Computed values

r²SCAN+rVV10 run on Sc2TeI4 [Im-3m] finished: net spin moment = 0.0 μB per atom
r²SCAN run on NiZn3 [Pm-3m] finished: heat of formation = -0.2 eV per atom
r²SCAN+U run on Y2MoO6 [P321] finished: heat of formation = -3.1 eV per atom
r²SCAN run on CuAlSi2As4 [Pmn21] finished: ρ_calc = 4.40 g/cm3, energy relative to the most stable decomposition products = 28 meV per atom, atomization energy per atom = 3.75 eV per atom
r²SCAN+rVV10 run on Rb2C10Te3 [P2/m] finished: heat of formation = -0.2 eV per atom
LDA run on TaPd2 [I4/mmm] finished: bulk modulus B0 = 249 GPa
r²SCAN+rVV10 run on 4H-carborundum finished: bulk modulus B0 = 230 GPa [experiment: bulk modulus = 220 GPa (4H, 300 K, adiabatic, from measured elastic constants)]
r²SCAN+rVV10 run on Ca2Sc2O5(0 0 1) slab [Cmcm] finished: surface energy γ = 1.4 J/m^2
HSE06 run on Al8P2S9 [C2] finished: computed direct gap Eg^dir = 2.82 eV, ρ_calc = 2.26 g/cm3, energy relative to the most stable decomposition products = 41 meV per atom
r²SCAN run on Ag3Hg [P2/m] finished: ρ_calc = 11.87 g/cm3, energy relative to the most stable decomposition products = 18 meV per atom, atomization energy per atom = 2.25 eV per atom, density of states at the Fermi level = 0.26 per eV per atom [experiment: Ag3Hg (luanheite, hexagonal): density = 12.5 g/cm³]
PBEsol run on tungsten silicide (WSi2) [C2/m] finished: atomic volume = 13 Å3/atom [experiment: WSi2 (I4/mmm): volume = 13.48 Å³/atom (diffraction)]
HSE06 run on stannite Cu2ZnSiTe4 finished: heat of formation = -0.3 eV per atom